Computed values

* GaAl4N2As3 in R3m: SCAN+rVV10 volume 17.3 Å³/atom
* BiSbAlS4Br in Cm, biaxially strained by -0.8% in the (001) plane: HSE06+D3(BJ) volume 21.9 Å³/atom
* K4H2ClBr in P2/m, +1.5% biaxial strain in the (001) plane: HSE volume 29.6 Å³/atom
* Mn2NiPt9 in P-3m1, biaxially strained by +0.8% in the (0001) plane: GGA-PBEsol volume 14.5 Å³/atom
* ordered Mg0.125Cd0.25Zn0.625O in P3m1: r²SCAN volume 12.8 Å³/atom
* Cl in P21/c: rVV10 volume 26.2 Å³/atom; vs measured: Cl (Cmce): volume 27.53 Å³/atom (22 K, diffraction)
* ordered AgBTe0.5SSe0.5 in C2: HSE volume 18.5 Å³/atom
* Rb2PdF2I2 in Pmm2: TM volume 29.9 Å³/atom
* Sn6STe5 in P-3m1, under 3 GPa: optB88-vdW volume 29.6 Å³/atom
* AgNiCu2 in Pmm2: r²SCAN volume 12.6 Å³/atom
* MoWO6 in Cmm2: r2SCAN+rVV10 volume 13.9 Å³/atom
* BaSrAuGa in R3m: HSEsol volume 37.3 Å³/atom
* HfTeSe2S2 in P-1: SevenNet-l3i5+D3(BJ) (machine-learned potential) volume 24.0 Å³/atom
* TaNb5Ru2 in I4/mmm: HSE volume 16.7 Å³/atom
* ordered CaIn1.5Ga0.5Te4 in Pm, biaxially strained by +3.6% in the (010) plane: BLYP volume 41.1 Å³/atom
* CSi2 in I41/amd: GFN1-xTB (tight binding) volume 14.4 Å³/atom